* tetragonal Ag₃CuCs₄Po₄ (space group I4̄2m, No. 121): DFT-PBEsol volume per atom 36 Å3/atom
* triclinic ZnAgCuSiSTe₃ (space group P1, No. 1): rMS-RPBEl formation energy per atom -0.2 eV atom⁻¹
* tetragonal CuIrMg₄ (space group I422, No. 97): DFT-PBEsol C33 135.7 GPa, C44 41.87 GPa, Poisson's ratio (Voigt–Reuss–Hill average) 0.270, aggregate compressional wave velocity V_P 4.763 km s⁻¹, polycrystalline transverse sound velocity 2.674 km s⁻¹, Θ_D (elastic) 338.9 K
* monoclinic Ca₂Nb₂O₇ (calcium pyroniobate) (space group C2/m, No. 12): r2SCAN+D3(BJ) formation energy per atom -3.2 eV atom⁻¹ [experiment: Ca2Nb2O7 (P21): formation enthalpy = -3346 kJ/mol (298.15 K)]
* monoclinic Bi₂Al₃SbO₆ (space group C2/m, No. 12): DFT-HSE06 bulk modulus 156 GPa
* monoclinic Cd₆TeSe₅ (space group Cm, No. 8): DFT-PBEsol (remark: doubtful: the gap is so narrow that the bands may be inverted) harmonic mean of the directional hole effective masses 0.133 m_e
* tetragonal Ru₂CaSrGe₂ (space group P4mm, No. 99): DFT-PBEsol volume per atom 21 Å3/atom
* Lu3GaSiGe3O14 (space group C2/m): SevenNet-0 (machine-learned potential) volume per atom 10 Å3/atom
* KLaIn2I5Cl (space group P1): DFT-r2SCAN harmonic mean of the directional hole effective masses 1.106 m_e
* orthorhombic W₂N (ditungsten nitride) (space group Pmmn, No. 59): DFT-r2SCAN volume per atom 12 Å3/atom
* tetragonal InAuAgBS₄ (space group I4̄, No. 82): PBEsol+D3(BJ) (remark: doubtful: it includes the strain energy of another functional's geometry) mixing energy relative to Ag₂InBS₄ and Au₂InBS₄ in the I4̄ structure -0.967 meV per atom
* orthorhombic RhNiMo₂ (space group Pmm2, No. 25): mBEEF mean density of states in a window of roughly ±0.2 eV centred on E_F 0.727 states/eV per atom, avg. Fermi velocity v_F 4.140 10⁵ m/s
* hexagonal Ga₂Ti₆As (space group P6̄2m, No. 189): DFT-PBEsol C33 189.4 GPa, C44 89.00 GPa, Poisson's ratio (Voigt–Reuss–Hill average) 0.270, aggregate compressional wave velocity V_P 6.375 km s⁻¹, polycrystalline transverse sound velocity 3.579 km s⁻¹, Θ_D (elastic) 471.1 K
* trigonal YCsSe₂ (space group P3̄m1, No. 164): PET-OMAD-S+D3(BJ) (machine-learned potential) bulk modulus 41 GPa
* rhombohedral CdCN₂ (cadmium cyanamide) (space group R3̄m, No. 166): DFT-r2SCAN (remark: doubtful: two programs disagree under PBEsol) isotropic average of the lattice thermal conductivity tensor at 300 K 7.384 W/mK, c-axis phonon thermal conductivity κ_ph at T = 300 K 9.656 W/mK, directionally averaged lattice thermal conductivity at 300 K without isotope scattering 7.450 W/mK
* cubic ZrZn₆O₈ (space group Fm3̄m, No. 225): r2SCAN+D3(BJ) lowest Γ-point phonon frequency excluding acoustic modes (imaginary reported as negative) 49.68 cm-1, relative permittivity ε_r (electronic contribution, averaged over directions) 4.560, long-wavelength refractive index n_∞ averaged over polarisation directions 2.135, linear birefringence (e-ray index minus o-ray index) 0.000
* hexagonal AlAuNiZr (space group P6̄m2, No. 187): HSEsol calculated band gap E_g 0.0 eV
* orthorhombic BaGe₂F₆ (space group Immm, No. 71): r2SCAN+rVV10 formation energy per atom -2.7 eV atom⁻¹
* hexagonal SnZrHfN (space group P6̄m2, No. 187): DFT (LDA) mean density of states in a window of roughly ±0.2 eV centred on E_F 0.413 states/eV per atom
* Al3GaS4Se2 (space group Cm): DFT-PBEsol (remark: doubtful) harmonic mean of the directional hole effective masses 1.903 m_e
* orthorhombic In₃Zn₃Pt₂PdZr₃ (space group Imm2, No. 44): BEEF-vdW (remark: doubtful: it includes the strain energy of another functional's geometry) formation energy per atom -0.5 eV atom⁻¹
* triclinic Zn₂Ge₂P₂SbAs (space group P1, No. 1): DFT-HSE06 formation energy per atom -0.2 eV atom⁻¹
* cubic InAuIrHf (space group F4̄3m, No. 216): DFT-HSE06 lowest Γ-point phonon frequency excluding acoustic modes (imaginary reported as negative) 45.39 cm-1
* HfPbO4 (space group P-421m), on the lattice of HfSnO4: LMBJ calculated direct band gap 3.240 eV